Calculated properties

Within r²SCAN, InI3 in Fddd is found to have a bulk modulus of 11 GPa.

WBO3 in R-3c (start: r²SCAN) was studied in spin-polarised G0W0@r2SCAN, where its energy of the lowest unoccupied d state above the CBM (G0W0 from r2SCAN) equals 0.00 eV.

Within DD-r2SCANH with spin-orbit coupling, KTaS2 in P6_3/mmc is found to have a theoretical VBM–CBM gap of 1.28 eV.

Sc2Ir5InB2 in P4/mbm was studied in r²SCAN, where its total magnetic moment per atom equals 0.00 μB per atom.

Within r²SCAN, ScAsTe in Pnma is found to have a r2SCAN phonon thermal conductivity in the a direction at 300 K from Boltzmann transport theory of 4.34 W/(m·K), a lattice thermal cond. κ_latt ∥ b (T = 300 K, r2SCAN, Boltzmann eq.) of 5.76 W/(m·K), a lattice thermal conductivity along [001] at 300 K obtained by solving the BTE with r2SCAN force constants of 3.39 W/(m·K), a κ-weighted median phonon MFP (r2SCAN, BTE, 300 K) of 27.4 nm, an isotopically pure average lattice thermal conductivity at 300 K (r2SCAN, BTE) of 4.55 W/(m·K) and a four-phonon (4ph) share of scattering among the phonons responsible for heat transport at 300 K from the Peierls–Boltzmann equation in r2SCAN of 4.1 %.

Within Boltzmann equation in the hybrid HSE06, FeAlBP3O12 in P6_3 (temperature: 300) (remark: without scattering by spins) is found to have an orientationally averaged κph at T = 300 K from the BTE with HSE06 force constants of 5.17 W/(m·K).

CuNb3O8 in P21/c was studied in HSE, where its total magnetic moment per atom equals 0.00 μB per atom.

BaCu3O4 in Cmmm was studied in r2SCAN+U, where its volume per atom equals 15.0 Å3/atom. When BaCu3O4 (Cmmm) is measured, the volume is 14.97 Å³/atom (diffraction).